Simulation summary

formula & symmetry & case & theory & result & experiment \\
\hline
WSi & P6̄m2, no. 187 & - & PBE & density of states within about 0.2 eV of the Fermi energy 0.327 states/eV per atom; average Fermi velocity 4.827 10⁵ m/s; polarization-averaged intraband plasma energy 3.784 eV; ab-plane unscreened plasma frequency 3.436 eV; Drude plasma frequency for light polarized along c 4.397 eV; orientationally averaged ρλ figure of merit 17.95 10⁻¹⁶ Ω m² & - \\
rock-salt TaC & - & +1% biaxial strain in the (001) plane & r2SCAN & lowest zone-center optical phonon frequency (negative if imaginary) 508.4 1/cm; basal-plane resistivity due to electron-phonon scattering at 300 K 24.76 micro-ohm cm; phonon-limited electrical resistivity ρc at 300 K 19.53 micro-ohm cm; electron-phonon coupling constant λ 1.086; electron mean free path at 300 K 3.212 nm & unstrained TaC (Fm-3m): resistivity = 25 μΩ cm (298 K); unstrained TaC (NaCl type, Fm-3m): resistivity = 30 μΩ cm; unstrained TaC (rock salt, Fm-3m): electron–phonon coupling constant = 0.65 (powder, by McMillan's formula, specific heat and Tc with McMillan formula) \\
wurtzite AlN & P63mc & at 3 GPa & MACE-MPA-0+D3(BJ) (machine-learned potential) & V/N 10.2 Å³ per atom & AlN (P63mc) at ambient pressure: volume = 10.43 Å³/atom (diffraction) \\
α-Sn & Fd-3m & -0.8% biaxial strain in the (110) plane & PET-OMat-S (machine-learned potential) & elastic strain energy 1.019 meV/atom; mean in-plane stress σ∥ (positive = tensile) -0.573 GPa & - \\
AgI & F4̄3m, no. 216 & - & rSCAN & me* 0.20 m₀ & AgI (phase not stated): electron mass = 0.53 m_e (weighted average over directions) \\
C54 TiSi₂ & Fddd, no. 70 & +1.5% uniaxial strain along [010], other dimensions held & MACE-MPA-0 (machine-learned potential) & elastic strain energy 2.426 meV/atom; uniaxial normal stress (compression negative) 3.717 GPa & - \\
chalcopyrite CuGaTe2 & I-42d & - & PBEsol & modulus of rigidity (Hill average) 26.57 GPa; VRH-averaged elastic modulus E 68.87 GPa; elastic stiffness c11 79.42 GPa; elastic stiffness c12 45.30 GPa; elastic stiffness c13 44.57 GPa; elastic stiffness c33 78.86 GPa & Young's modulus = 60.4 GPa (chalcopyrite, ultrasound) \\
GaAlSb₂ & P4̄m2, no. 115 & +0.75% biaxial strain in the (001) plane & PBEsol & unit cell dimension a 4.379 Å; c 6.089 Å; D_calc 4.840 g/cm3; average nearest-neighbor distance 2.664 Å; shortest Ga–neighbor distance in the first coordination shell 2.661 Å; maximum distance from Ga to its first-shell neighbors 2.661 Å & - \\
Ti₂NbCN₂ & I4mm, no. 107 & - & PET-OMAD-S (machine-learned potential) & formation enthalpy -1.43 eV atom⁻¹ & - \\
Cs₂PdC₂ & P3̄m1, no. 164 & - & PET-OMAD-S (machine-learned potential) & V/N 28.2 Å³ per atom & volume = 29.02 Å³/atom (diffraction) \\
ZrHfC2 & P4/mmm & - & r2SCAN & V/N 12.8 Å³ per atom & - \\
alpha-Zr & P63/mmc & at 4 GPa & PBEsol & room-temperature resistivity 48.3 micro-ohm cm & Zr (hexagonal, P63/mmc) at ambient pressure: resistivity = 40 μΩ cm (273 K) \\